- BiInS2 (P63/mmc): optB86b-vdW total magnetic moment per atom 0.00 μ_B/atom
- ScSe (P63/mmc): r²SCAN mass density 5.05 g/cc, energy above the convex hull of competing phases -48 meV atom⁻¹, cohesive energy 5.11 eV atom⁻¹, density of states at the Fermi level 0.45 per eV per atom
- PbSn2O6 (P42/mnm): r²SCAN r2SCAN high-frequency relative permittivity 4.99
- bismuth oxide (Ia-3): r²SCAN total magnetic moment per atom 0.00 μ_B/atom
- Hf2V3Si (P63/mmc): r²SCAN total magnetic moment per atom 0.18 μ_B/atom
- double perovskite Sr2YBiO6: an optimally tuned hybrid (PBE-based, with a spin-orbit correction) computed optimally tuned hybrid-functional separation between the lowest direct gap and the fundamental gap 0.23 eV
- SrZn2Sb2 (Pnma): HSE06 computed E_gap 0.61 eV [measured: SrZn2Sb2 (P-3m1): band gap 0.27 eV (polycrystal, thermal gap from the Seebeck maximum)]
- KZr2Ni2Bi3 (P-3m1): r²SCAN mass density 7.86 g/cc, energy above the convex hull of competing phases 120 meV atom⁻¹, cohesive energy 3.95 eV atom⁻¹, density of states at the Fermi level 0.34 per eV per atom
- silicon carbide (Pbam), carriers: holes: PBEsol, with HSE06's band energies full-matrix-element hole mobility along the axis where it is largest 540 cm² V⁻¹ s⁻¹, hole mobility weighted by the density-of-states effective mass to the power 3/2 320 cm² V⁻¹ s⁻¹, τm (holes) 140 fs, abs(S) at nh = 10¹⁸ cm⁻³ (same model) 450 μV/K, relative contribution of acoustic modes to the resistivity of holes, to the nearest 5% 35 %, hole DOS effective mass from the HSE06 band structure 1.10 m_0
- Dy3PbB(210) slab (Pm-3m): r²SCAN electron work function 3.26 eV
- Ta3GaC(001) slab (Cmcm): r²SCAN surface energy 2.63 J/m2
- DyYNi3P3O (P4/nmm): r²SCAN (remark: 4f moments left out) total magnetic moment per atom 0.00 μ_B/atom